Calculated properties

rev-vdW-DF2 predicts that the niobium tungsten chromium arsenide NbW2CrAs2 (#99) (remark: doubtful: it includes the strain energy of another functional's geometry) has a ΔE_f of -0.04 eV per atom.
revPBE predicts that iron monoboride (FeB) (#62) has a DOS near E_F (about ±0.4 eV) of 0.751 states/eV per atom, a degree of spin polarisation around E_F of -61.71 % and a highest spin magnetic moment among all atomic sites of 1.242 μB. In experiments on it, the ordered moment is 1.1 μB (for Fe, 4 K, magnetisation).
PET-OMAD-S (machine-learned potential) predicts that ordered PdSi0.5Ge0.5 (#26) (1:1 superlattice) has a ΔE_f of -0.56 eV per atom.
PBE+D3(BJ) gives a 2D sheet of niobium diselenide (NbSe2) (2L, θ = 180°, Se atop Se) a vacuum work function of 5.54 eV.
PBEsol gives FeCoSb2PS (#6) (1:1 superlattice) a ΔE_f of -0.37 eV per atom.
MACE-MPA-0+D3(BJ) (machine-learned potential) predicts that ordered Si0.5Ge0.5S2 (#49) (1:1 superlattice) has a ΔE_f of -0.56 eV per atom.
PBE+D3(BJ) predicts that ordered Mg0.5Cd0.5Cl2 (#12) has a ΔE_f of -1.60 eV per atom.
PET-OMat-S+D3(BJ) (machine-learned potential) gives ordered GaAs0.5P0.5 (#115) (2:2 superlattice) a Hill shear modulus of 43.60 GPa, a Young's modulus (Voigt–Reuss–Hill average) of 109.2 GPa, a Hill-averaged Poisson ratio of 0.252, a Vickers hardness predicted by an empirical model of 6.583 GPa, a polycrystalline P-wave velocity of 5.270 km/s and an isotropic aggregate V_S of 3.035 km/s.
PBEsol predicts that ordered Hf1.5Zr1.5O (#149) (2:2 superlattice) has a ΔE_f of -1.48 eV per atom.
r2SCAN predicts that Zn4TeSSe2 (#156) (2:2 superlattice) has a V/N of 23.3 A^3/atom.
PBE+D3(BJ) predicts that a sheet of InPN2 (two layers, parallel, N over In) has a DOS near E_F (about ±0.2 eV) of 0.217 states/eV per atom and a bilayer binding energy of 0.369 J/m^2.
r2SCAN gives the platinum nickel palladium germanide Pt2NiPdGe4 (#6) (1:1 superlattice) a calculated bandgap of 0.00 eV.
revPBE predicts that Al2AsBi (#115) (remark: doubtful: it includes the strain energy of another functional's geometry) has a ΔE_f of -0.15 eV per atom.
PBEsol gives intermetallic Ag2InSn (#13) (2:2 superlattice) a ΔE_f of 0.01 eV per atom.
PBEsol gives ordered Cs0.5Rb0.5Br (#123) (1:1 superlattice) (remark: doubtful) a hole eff. mass (directional harmonic avg.) of 1.121 m0.
PET-MAD-S 1.6 (machine-learned potential) predicts that the cesium cadmium lead fluoride Cs2CdPbF6 (#225) (1:1 superlattice) has an incompressibility of 52 GPa.
vdW-DF predicts that a 2D sheet of WSeTe (parallel bilayer, Te-on-Se stacking) (remark: doubtful) has an ionisation energy of 5.59 eV.
PBE+D3(BJ) gives a sheet of HfSeTe (two layers, parallel, Te over Hf) (remark: doubtful) a vacuum work function of 4.86 eV.
PBEsol gives intermetallic BaSrPt2Al2 (#25) (1:1 superlattice) a ΔE_f of -0.70 eV per atom.
LDA gives intermetallic SnMoNi6 (#25) (1:1 superlattice) a ΔE_f of -0.13 eV per atom.
vdW-DF-cx predicts that a sheet of AsSbSe2Te (two layers, turned 180°, Se over As) (remark: doubtful: the k-points may have missed a band edge, or a crossing of bands) has an EA of 4.90 eV.
PET-OMat-S (machine-learned potential) predicts that the platinum arsenide Pt3As (#139) has a ΔE_f of -0.04 eV per atom.
PBE+D3(BJ) predicts that a 2D sheet of gallium(II) telluride (GaTe) (untwisted bilayer, Te facing a hollow of the other layer) (remark: doubtful) has an EA of 3.94 eV.
PBEsol gives InAlPSb (#156) a ΔE_f of -0.18 eV per atom.
rev-vdW-DF2 predicts that a 2D sheet of GeSb2S4 (parallel-stacked bilayer with S directly above non-interfacial S) has a cell length a of 3.851 Å, an average distance from each atom to its closest neighbor of 2.658 Å, a thickness between the outermost atoms of 22.74 Å and a vertical separation of the two layer centers of 12.72 Å.
PBE gives rutile titania (#136) a C44 of 114.6 GPa, a Hill-averaged Poisson ratio of 0.279, a polycrystalline P-wave velocity of 9.260 km/s, an isotropic aggregate V_S of 5.124 km/s and an elastic Debye temperature θ_D of 771.4 K. Experimentally, it has a C44 of 123.8 GPa (single crystal, 300 K), a Poisson's ratio of 0.278 (rutile), a longitudinal speed of sound of 9.26 km/s (Voigt-Reuss-Hill average of measured elastic constants), a transverse speed of sound of 5.137 km/s (rutile, single crystal, 298 K, Hill average from single-crystal constants, ultrasonic pulse) and a Debye temperature of 781 K (from elastic constants, from Voigt-Reuss-Hill speeds of measured elastic constants).
PBEsol gives LaTeF (P63mc) a V/N of 27.1 A^3/atom.
PET-OMAD-S (machine-learned potential) predicts that intermetallic Sc2Ag4MgAl (#123) (1:1 superlattice) has a ΔE_f of -0.32 eV per atom.
PBE+D3(BJ) predicts that a 2D sheet of yttrium indium chloride YInCl2 (bilayer, 0° twist, Cl atop Cl) has a DOS near E_F (about ±0.2 eV) of 0.979 states/eV per atom and a bilayer binding energy of 0.191 J/m^2.
RPBE gives B2 potassium chloride (#221) an incompressibility of 15 GPa. In experiments on it, the bulk modulus is 22.2 GPa (CsCl structure, high-pressure phase, equation-of-state fit extrapolated to zero pressure, high-pressure X-ray diffraction).
r2SCAN+D3(BJ) gives a 2D sheet of InGaSSe a ΔE_f of -0.65 eV per atom.
PBE+D3(BJ) predicts that a 2D sheet of indium monoselenide (InSe) (parallel bilayer, Se-on-In stacking) has a bilayer binding energy of 0.300 J/m^2.